Calculated properties

| Compound | Symmetry | Case | lab value | Functional | Remark | Result |
|---|---|---|---|---|---|---|
| silicon(IV) oxide | Cc, No. 9 | - | a = 18.49, b = 4.991 Å (single crystal, single-crystal X-ray diffraction, on the paper's own axes), density 2.26 g/cm³ (low tridymite (monoclinic)) | PBE | - | lattice constant a 5.104 Å; lattice constant b 8.773 Å; lattice constant c 8.411 Å; density 2.120 g/cm³; mean distance to the nearest neighbour 1.620 Å; β of the conventional cell 91.42 ° |
| elemental ruthenium | - | (001)-oriented film, approx. thickness 10 Å, Co instead of the outermost Ru | - | PBE | - | density of states within about 0.2 eV of the Fermi level 1.674 states/eV per atom; spin polarisation near the Fermi level -17.42 %; largest spin moment on one atom 1.631 μB |
| AlBSbAs | Pm, No. 6 | - | - | MACE-MPA-0 (machine-learned potential) | - | bulk modulus 75 GPa |
| (001)-oriented rock-salt hafnium(III) nitride surface | Fm-3m, No. 225 | film 11.3 angstroms in thickness | HfN (Fm-3m): work function 3.7 eV | PBE | - | work function 2.28 eV |
| (010)-oriented Ge<sub>2</sub>N<sub>2</sub>O surface | Cmc2<sub>1</sub>, No. 36 | film 5.8 angstroms in thickness | - | LDA | doubtful: it includes the strain energy of another functional's geometry | surface energy 1.75 J/m² |
| Cs2Se | Pnma | - | - | PBEsol+D3 | - | calculated widest gap near the Fermi level 1.823 eV; calculated gap between filled and empty levels 1.823 eV |
| Mo<sub>3</sub>Se<sub>2</sub>S<sub>4</sub> | P1, No. 1 | 2D form, 1 monolayer | - | HSE06@PBE | - | electron affinity 3.55 eV |
| MgSn<sub>2</sub>O<sub>3</sub> | Cmc2<sub>1</sub>, No. 36 | 2D form, 1 monolayer | - | PBE+D3(BJ) | - | electron affinity 3.64 eV |
| 3R-tungsten(IV) sulfide | R3m, No. 160 | - | optical gap 2.07 eV (3R) | HSE06@PBE | - | calculated band gap 1.35 eV |
| YNi<sub>5</sub> | P6/mmm, No. 191 | Va<sub>Ni</sub><sup>0</sup> defect (8-fold site), 36-atom cell, Ni-rich growth conditions | - | PBE | - | defect formation energy 1.73 eV |
| Si<sub>3</sub>C | P-4m2, No. 115 | Va<sub>C</sub><sup>0</sup> defect, biaxially strained by +1.2% in the (001) plane, cell of 32 atoms | - | LAK | - | density of states within about 0.4 eV of the Fermi level 0.103 states/eV per atom |
| Si<sub>3</sub>GeC<sub>4</sub> | P-43m, No. 215 | - | - | MACE-MPA-0+D3(BJ) (machine-learned potential) | - | volume 10.7 Å³ per atom |